{"compound": "half-Heusler LiZnAs", "method": "PBE", "volume per atom [A^3/atom]": 17.7}
{"compound": "ScVGe₄", "space_group": "F222", "method": "SevenNet-0 (machine-learned potential)", "volume per atom [A^3/atom]": 16.5}
{"compound": "Ba₃Cd₂Sb₄", "space_group": "C2/m", "method": "SevenNet-0 (machine-learned potential)", "volume per atom [A^3/atom]": 36.5, "experiment": "volume = 34.31 Å³/atom (120 K, diffraction)"}
{"compound": "GaAl₄Sb₅", "space_group": "R3m", "method": "PBEsol", "volume per atom [A^3/atom]": 29.1}
{"compound": "Hf₂SSe₃", "space_group": "C2/m", "method": "PET-OMat-S+D3(BJ) (machine-learned potential)", "volume per atom [A^3/atom]": 23.7}
{"compound": "ScNbInC", "space_group": "P6₃mc", "method": "SevenNet-0 (machine-learned potential)", "volume per atom [A^3/atom]": 17.0}
{"compound": "BiSbTe3", "space_group": "P21/m", "method": "PET-OMat-S+D3(BJ) (machine-learned potential)", "volume per atom [A^3/atom]": 32.9}
{"compound": "Sn₃GeHfSiN₈", "space_group": "Pm", "method": "PBEsol", "volume per atom [A^3/atom]": 15.1}
{"compound": "ceria (CeO₂)", "method": "PBEsol", "volume per atom [A^3/atom]": 13.1, "experiment": "volume = 13.19 Å³/atom (295 K, diffraction)"}
{"compound": "HgZn₃Te₂Se₂", "space_group": "Cm", "method": "PET-MAD-S 1.6 (machine-learned potential)", "volume per atom [A^3/atom]": 27.2}
{"compound": "SrZnAlSi₂", "space_group": "P3m1", "method": "PBE", "volume per atom [A^3/atom]": 22.6}
{"compound": "wurtzite GaP", "method": "PET-MAD-S 1.6+D3(BJ) (machine-learned potential)", "volume per atom [A^3/atom]": 19.9, "experiment": "GaP (F-43m): volume = 20.24 Å³/atom (diffraction)"}